DFT results

We ran HSE06+D3(BJ) on CH3BCl5NSi (space group #11) and found that its computed E_gap is 6.31 eV. We ran GW (G₀W₀@r2SCAN) on CdHgZn4S6 (space group P3m1) and found that its computed smallest valence-to-conduction band gap at the same k-point is 1.798 eV. We ran r2SCAN on Fe3 Mg1 O4 (space group #221) (up-up-down spin configuration) and found that its magnetic moment per atom is 0.50 μB per atom. We ran r2SCAN on La2 Ni17 (space group #166) (lattice parameters set to La2Fe17 values) and found that its magnetic moment per atom is 0.45 μB per atom. We ran r2SCAN on Ba1 O6 Pt1 Te1 (space group #149) (remark: doubtful) and found that its directional harmonic mean hole mass ⟨1/mh*⟩⁻¹ is 4.245 m_e. When Hf1 In2 Mg1 O6 (space group #148) (-1% uniaxial strain parallel to [1-100]) is calculated with PBEsol, the mean atomic volume is 12.3 Å^3/atom. We ran HSE06 on Zn4NiCuGa2 (space group P4/mmm) and found that its lowest zone-center optical phonon frequency (negative if imaginary) is -77.14 cm-1. We ran HSE06+D3 on orthorhombic SiS2 (space group Ibam) and found that its length of lattice vector a is 5.567 angstrom, its unit-cell edge length b is 10.17 angstrom, its cell length c is 5.534 angstrom, its mass per unit volume is 1.954 g cm⁻³, its mean distance to the closest neighbouring atom is 2.126 angstrom and its distance from sulfur to the closest atom in its first coordination shell is 2.126 angstrom. In the lab, it shows a = 5.564 Å (structure determination, on the paper's own axes) and a density of 2.02 g/cm³ (orthorhombic).